B2 ScAu by PET-OMATPES (a learned potential that was trained on r2SCAN), at its own relaxed structure and not DFT's → mean atomic volume 19.5 Å³ per atom [experimental value: volume = 19.14 Å³/atom (diffraction)]
TiBr<sub>2</sub> (No. 164) by vdW-DF-cx → mean atomic volume 23.9 Å³ per atom
B1 YbAs by vdW-DF2 → mean atomic volume 26.8 Å³ per atom [experimental value: volume = 23.12 Å³/atom (diffraction)]
sodium bromate (NaBrO3) (P213) by DFT-PBEsol → mean atomic volume 14.9 Å³ per atom [experimental value: volume = 15.09 Å³/atom (diffraction)]
gamma TiAl by RPBE → mean atomic volume 16.6 Å³ per atom
o-Ni<sub>4</sub>B<sub>3</sub> by DFT-PBEsol → mean atomic volume 8.2 Å³ per atom [experimental value: volume = 8.36 Å³/atom (diffraction)]
Sm<sub>4</sub>GaSbS<sub>9</sub> (No. 41) by MS2 → mean atomic volume 22.6 Å³ per atom [experimental value: volume = 22.52 Å³/atom (293 K, diffraction)]
LaAu2Ge2 (I4/mmm) by rev-vdW-DF2 → mean atomic volume 21.0 Å³ per atom